MgSn$_{4}$ZnO$_{6}$ [#8], freestanding sheet, 2-layer-thick film by HISS => theoretical bandgap 2.26 eV
ScIrGa (001) [#62], film thickness 15.0 Å by hybrid DFT (HSE06) => theoretical bandgap 0.00 eV
BeCd$_{2}$Hg$_{2}$S$_{5}$ [#1] by DFT (PBEsol) => theoretical bandgap 0.81 eV
Sc$_{2}$Cu$_{2}$Al$_{2}$InSn [#65] by hybrid DFT (HSE06) => theoretical bandgap 0.00 eV
Pd$_{8}$CuIn$_{2}$, slab model of the (100) surface, ~13 Å thick, indexed on the ordered crystal's axes, outermost In replaced by Ga by HSE03 => theoretical bandgap 0.00 eV
InGa$_{5}$Te$_{4}$S$_{2}$ [#8] by HISS => theoretical bandgap 1.81 eV
HgAlSCl (11$\bar{2}$0) [#156], film thickness 3.6 Å by GW (G₀W₀@r2SCAN) => theoretical bandgap 6.16 eV
SnTe$_{2}$ [#166], freestanding sheet, 2-layer-thick film by rev-vdW-DF2 => theoretical bandgap 0.00 eV
La$_{3}$Au$_{2}$Ag$_{3}$ [#189] by optPBE-vdW => theoretical bandgap 0.00 eV
HfTaS3Se [Pm], sheet, 1 layer by DFT (r2SCAN) => theoretical bandgap 0.00 eV
TaNi (001) [#129], film thickness 11.5 Å by DFT (r2SCAN) => theoretical bandgap 0.00 eV
Ba$_{3}$O [#67] by hybrid DFT (HSE06) => theoretical bandgap 0.00 eV
GeO [Imm2] by GLLB-SC => theoretical bandgap 3.92 eV
Pt3AuZn4 [P4/mmm], (110) surface, 10.1 Å film by HISS => theoretical bandgap 0.00 eV
CaNiO$_{3}$ [#140] by HSEsol => theoretical bandgap 0.00 eV
MoSeTe [#44], freestanding sheet, 1-layer-thick film by HISS => theoretical bandgap 1.65 eV
Zr$_{4}$GaSi [#97] by DFT (PBEsol) => theoretical bandgap 0.00 eV
BaSr2Pd [Cmcm], (001) surface, 10.4 Å film by hybrid DFT (HSE06) => theoretical bandgap 0.00 eV
IrPb [#63] by SCAN => theoretical bandgap 0.00 eV
MgCoGe [#129] by hybrid DFT (HSE06) => theoretical bandgap 0.00 eV
Zn$_{2}$Ge$_{2}$P$_{3}$As [#5] by DFT (PBEsol) => theoretical bandgap 0.96 eV
Ca2Mg4Zn [R-3m], (0001) surface, 14.8 Å film by hybrid DFT (HSE06) => theoretical bandgap 0.00 eV
AgCuZn2 [R-3m], (11-20) surface, 4.1 Å film by SOGGA => theoretical bandgap 0.00 eV
Sr$_{4}$PbSe$_{5}$ (100) [#87], film thickness 4.9 Å by HISS+SOC => theoretical bandgap 1.12 eV
MgLu2Ge2 [P4/mbm], (100) surface, 7.1 Å film by DFT (PBEsol) => theoretical bandgap 0.00 eV
Hf2TiMoN2 [Amm2], (010) surface, 14.9 Å film by DFT (r2SCAN) => theoretical bandgap 0.00 eV
Cu$_{2}$BiSbS$_{2}$F$_{4}$ [#38] by N12-SX => theoretical bandgap 3.14 eV
CsTlCu$_{2}$Cl$_{4}$ (010) [#23], film thickness 11.9 Å by HISS => theoretical bandgap 5.00 eV
Fe3SnGe [R-3m] by MS-B86bl => theoretical bandgap 0.00 eV
Ti$_{2}$V$_{2}$Cr [#69] by optPBE-vdW => theoretical bandgap 0.00 eV
MoSSe [#51] by HSEsol => theoretical bandgap 1.39 eV [expt.: MoSSe (P3m1): band gap = 1.96 eV (film, 1 layer, 13 K, scanning tunnelling spectroscopy)]
MgCu$_{2}$I$_{4}$ [#121] by RS-DDH => theoretical bandgap 3.68 eV